Benchmark for L21 LaCu2In

Lattice constant a
- calculated, DFT-PBEsol: 6.775 Å
- calculated, DFT-r2SCAN: 6.853 Å
- lab: 6.856 Å (diffraction)
- lab: 6.845 Å (MnCu2Al type)

Volume
- calculated, DFT-r2SCAN: 20.1 Å³/atom
- calculated, SevenNet-l3i5 (machine-learned potential): 20.41 Å³/atom
- calculated, DFT (LDA): 18.84 Å³/atom
- calculated, r2SCAN+rVV10: 19.78 Å³/atom
- calculated, DFT-PBEsol: 19.43 Å³/atom
- calculated, PET-OMat-S (machine-learned potential): 20.26 Å³/atom
- calculated, DFT-PBE: 20.56 Å³/atom
- calculated, WC: 19.29 Å³/atom
- lab: 20.14 Å³/atom (diffraction)
- lab: 20.04 Å³/atom (diffraction)